DFT results

Task: estimate the AM05 result for BaTeBr6 (C2/m) (remark: doubtful: it includes the strain energy of another functional's geometry).
Answer: ΔHf -1.08 eV/atom

Q: What does PET-OMat-S (machine-learned potential) give for trigonal calcium yttrium palladium arsenide (CaYPd₂As₂) (P3̄m1)?
A: The stiffness matrix element C44 is 25.02 GPa, the VRH Poisson's ratio is 0.351, the longitudinal sound velocity vl (polycrystalline) is 4.184 km/s, the shear sound speed (polycrystalline) is 2.006 km/s and the θD from elastic constants is 242.4 K.

Task: estimate the DFT (PBEsol) result for CdMnS2 (R3m) (remark: not the ground state; without LO-TO splitting).
Answer: highest Γ-point phonon frequency 305 cm⁻¹

Task: estimate the PET-MAD-S 1.6 (machine-learned potential) result for Cd3Mg2S4Se (Imm2).
Answer: incompressibility 76 GPa

Q: What does HSE06 hybrid DFT give for trigonal NiSr₃As₂O₉ (P3̄m1) (on the lattice of Sr3NiSb2O9)?
A: The maximum site-projected spin moment is 1.777 Bohr magnetons.

Task: estimate the r2SCAN meta-GGA result for ScZr8 (P6/mmm).
Answer: ΔHf -0.04 eV/atom

Q: What does r2SCAN meta-GGA give for tetragonal intermetallic Ba₅Ga (P4/mmm)?
A: The average DOS within approximately ±0.2 eV of the Fermi level is 1.408 states/eV per atom, the VRH shear modulus G is 5.30 GPa, the Young's modulus (Voigt–Reuss–Hill average) is 13.65 GPa, the stiffness matrix element C11 is 27.87 GPa, the stiffness matrix element C12 is 2.09 GPa and the stiffness matrix element C13 is 6.06 GPa.

Q: What does MACE-MPA-0 (machine-learned potential) give for Sc3Ru2Ga (P4/mmm)?
A: The incompressibility is 109 GPa.

Q: What does mBJ give for tetragonal MoRb₂OCl₅ (I4mm) (-1% biaxial strain in the (110) plane)?
A: The total magnetic moment per atom is 0.11 μ_B/atom.

Experimentally, CO2 (Pa-3) has a volume of 14.82 Å³/atom (150 K, diffraction).
Task: estimate the r²SCAN+D3(BJ) result for tetragonal CO₂ (P4₂/mnm) (started as P42/mnm).
Answer: average volume per atom 14.0 A^3/atom

Task: estimate the PET-OMat-S (machine-learned potential) result for tetragonal intermetallic HfPdAu (I4mm).
Answer: average volume per atom 17.8 A^3/atom

Q: What does r2SCAN meta-GGA give for rhombohedral Ga₅In₂As₅Sb₂ (R3m) (at 4 GPa)?
A: The change in cell volume is -5.621 %.

Q: What does LMBJ give for monoclinic gallium sulfide (Ga₂S₃) (Cm) (+1.6% uniaxial strain along [001], other dimensions held) (remark: doubtful)?
A: The direction-averaged hole mass mh (harmonic mean) is 1.377 m_e.

Task: estimate the vdW-DF-cx result for orthorhombic Cr₂OSeBr₂ (Pmmn) (at 1 GPa).
Answer: total magnetic moment per atom 1.00 μ_B/atom

Q: What does r2SCAN meta-GGA give for rhombohedral intermetallic Sc₄RhCu₂Ga (R3̄m)?
A: The average DOS within approximately ±0.2 eV of the Fermi level is 0.591 states/eV per atom.

Q: What does rVV10 give for triclinic C₆H₁₀N₂₂O₄ (P1̄) (at 1.5 GPa)?
A: The calculated min. direct gap is 2.519 eV.